Computed values

At the SevenNet-l3i5 (machine-learned potential) level, orthorhombic ZnCuTe2 (space group Pmc21, orthorhombic) shows a Voigt–Reuss–Hill shear modulus of 8.61 GPa and a polycrystalline Young's modulus (Hill) of 24.28 GPa.

According to PW91, beta-PbO2 (space group P42/mnm, tetragonal) (-2% uniaxial deformation along [001]) has a strain energy of 2.825 meV per atom and a uniaxial stress σ (positive in tension) of -2.993 GPa.

According to PBE+U, orthorhombic Mn4O3F5 (space group Imm2, orthorhombic) has an a-axis length of 6.255 Å, a lattice parameter b of 7.215 Å and a lattice parameter c of 6.435 Å.

At the DFT (PBEsol) level, trigonal ordered Na0.5Li0.5S (space group P3m1, trigonal) shows an atomic volume of 19.0 Å3/atom.

According to SCAN, monoclinic Fe2BiSbO6 (space group Cm, monoclinic) has a maximum local spin moment of 4.087 μ_B.

When SiC (R3m) is measured, the volume is 10.35 Å³/atom (diffraction). At the DFT (PBE) level, monoclinic SiC (space group Cm, monoclinic) shows an atomic volume of 10.7 Å3/atom.

In experiments on unstrained Ge2N2O (Cmc21), the volume is 13.68 Å³/atom (diffraction). At the DFT (PBEsol) level, Ge2N2O (space group Cmc21) (+0.5% biaxial strain in the (001) plane) shows an atomic volume of 14.0 Å3/atom.

According to DFT-LDA, monoclinic InScLa2O6 (space group P21/c, monoclinic) has a calculated lowest direct bandgap of 3.360 eV.